First-principles data

Task: estimate the PET-OMat-S (machine-learned potential) result for Ag$_{3}$Pt$_{5}$ (Amm2).
Answer: bulk modulus B$_{0}$ 172 GPa

Measurements on ZrSiO4 (zircon, I41/amd) at ambient pressure find a refractive index of 1.925 (at 589 nm).
Q: What does DFT-HSE06 give for reidite (ZrSiO4) (I41/a) (at 16 GPa)?
A: The strong-absorption edge at α = 10 × 10⁴ cm⁻¹ is 6.510 eV, the 589 nm reflectivity is 10.25 %, the refractive index at 589 nm is 1.942, the extinction coefficient k at 589 nm is 0.000, the refractive index at 193 nm is 2.406 and the extinction coefficient k at 193 nm is 0.085.

Q: What does DFT-r2SCAN give for IrLaBa$_{2}$O$_{6}$ (C2/m) (+0.5% biaxial strain in the (001) plane)?
A: The N(E) within ~0.2 eV of E$_{F}$ is 0.358 states/eV per atom, the near-E$_{F}$ spin polarization is -100 %, the largest on-site spin moment is 1.201 Bohr magnetons, the strain energy is 0.277 meV atom⁻¹ and the average in-plane stress (tensile positive) is 0.708 GPa.

Task: estimate the evGW0@r2SCAN result for ordered In$_{0.5}$Al$_{0.5}$Sb (P3m1).
Answer: calculated bandgap 1.29 eV

Q: What does MS-PBEl give for SnZn$_{2}$GeAs$_{4}$ (Ama2) (remark: doubtful: it includes the strain energy of another functional's geometry)?
A: The enthalpy of formation is -0.12 eV per atom.

Task: estimate the DFT-r2SCAN result for LiNbO3-type SnZnO$_{3}$ (R3c).
Answer: V/N 11.3 Å³ per atom

Q: What does rSCAN give for BiSr$_{2}$SbO$_{6}$ (R$\bar{3}$) (at 4 GPa)?
A: The electron effective mass is 0.48 m₀.

Measurements on CO2 (Pa-3) find a volume of 14.82 Å³/atom (150 K, diffraction).
Task: estimate the DFT (LDA) result for CO2 (P42/mnm).
Answer: V/N 11.4 Å³ per atom

Task: estimate the DFT (LDA) result for Sc$_{2}$SbSe (R$\bar{3}$m) (-1.2% biaxial strain in the (11-20) plane).
Answer: N(E) within ~0.2 eV of E$_{F}$ 0.498 states/eV per atom and average Fermi velocity 4.823 10⁵ m/s

When Ga2S3 (Cc) is measured, the band gap is 3.4 eV.
Q: What does PBE0 give for Ga$_{2}$S$_{3}$ (I4$_{1}$md)?
A: The calculated bandgap is 4.40 eV.

Task: estimate the PET-OMat-S (machine-learned potential) result for Sn$_{3}$Al$_{3}$Rh$_{4}$Ir$_{2}$ (Pmmm).
Answer: softest optical mode frequency at q = 0 (negative if unstable) 57.84 cm-1

Task: estimate the PET-OMAD-S+D3(BJ) (machine-learned potential) result for LiAg$_{2}$SbS$_{4}$ (I$\bar{4}$2m).
Answer: c$_{44}$ 21.51 GPa, isotropic Poisson ratio (VRH) 0.369, polycrystalline longitudinal elastic wave velocity v$_{l}$ 3.857 km s⁻¹, transverse acoustic velocity v$_{T}$ in polycrystalline form 1.756 km s⁻¹ and Θ$_{D}$ (elastic) 210.8 K